PBEsol gives CaVAsO6 [Cm, monoclinic] ((001) biaxial strain, ε = -1%) (remark: doubtful) a mean electron mass of 4.41 m_e.

PBEsol predicts that BaSrTi2O6 [P4/mmm] (-0.5% biaxial strain in the (110) plane) has a mean electron mass of 0.55 m_e.

LDA predicts that a two-dimensional crystal of tin bismuth telluride (SnBi2Te4) has a mean electron mass of 0.09 m_e.

r2SCAN predicts that cubic K3Sb (under an applied pressure of 2 GPa) has a mean electron mass of 0.19 m_e.

vdW-DF-cx predicts that NaNbSe2 [P63/mmc] has a mean electron mass of 0.55 m_e.

non-SCC DFTB+LJ (tight binding) predicts that h-BN (under uniaxial strain of +1.5% in the [0001] direction) has a mean electron mass of 0.59 m_e.

WC predicts that hafnium zirconium sulfide (HfZrS4) [P2/m, monoclinic] (remark: doubtful) has a mean electron mass of 0.53 m_e.

LDA predicts that sodium bismuth titanium oxide (NaBiTi2O6) [P4/mmm, tetragonal] has a mean electron mass of 0.67 m_e.

PBEsol gives CuPt-ordered InAlP2 [R3m, rhombohedral] ((0001) biaxial strain, ε = -1.2%) a mean electron mass of 0.31 m_e.

BLYP gives strontium titanium oxide (SrTiO3) [R3m, rhombohedral] (with the lattice vectors of BaTiO3) a mean electron mass of 1.97 m_e. Experimentally, SrTiO3 (Pm-3m) has an electron mass of 1.5 mₑ (a cyclotron mass, at a low temperature, by quantum oscillations, on electron-doped single crystals).

LAK predicts that Ga7P5As2 [R3m, rhombohedral] has a mean electron mass of 0.22 m_e.

r2SCAN gives cubic perovskite RbZnF3 a mean electron mass of 0.44 m_e.

PBE gives copper zinc titanium sulfide (Cu2ZnTiS4) [Pmn2_1, orthorhombic] (remark: doubtful) a mean electron mass of 1.79 m_e.

LDA gives a two-dimensional crystal of Ge4P2BrCl (in-plane uniaxial ε = +6%, ⊥ shortest lattice translation) a mean electron mass of 0.47 m_e.

PBE predicts that Tl2Al2SO3 [R-3m] has a mean electron mass of 0.47 m_e.

mBJ gives half-Heusler LiZnP ((001) biaxial strain, ε = -1%) a mean electron mass of 0.34 m_e.

PBE gives SnSiO4 [P2_1, monoclinic] a mean electron mass of 0.67 m_e.

revPBE gives Li2CuW2O8 [P-1] (-1.5% uniaxial strain along [100]) a mean electron mass of 1.13 m_e.

PBE predicts that tantalum oxide (Ta2O5) [Pmmn, orthorhombic] (under uniaxial strain of -1.5% in the [010] direction) has a mean electron mass of 0.50 m_e.

PBEsol predicts that RbPbI2Br [Pmmm, orthorhombic] (under an applied pressure of 2 GPa) has a mean electron mass of 0.22 m_e.

LDA predicts that Li6O2ClBr [P4/mmm] (+1% biaxial strain in the (001) plane) has a mean electron mass of 0.41 m_e.

LDA gives Ge2SSe [P21/m] (+1.5% uniaxial strain along [010], other dimensions held) (remark: doubtful) a mean electron mass of 0.20 m_e.

PBEsol gives TiSiC2 [P3m1, trigonal] a mean electron mass of 0.75 m_e.

PBE gives Hf3ZrO8 [Amm2] (+1.5% biaxial strain in the (001) plane) a mean electron mass of 0.88 m_e.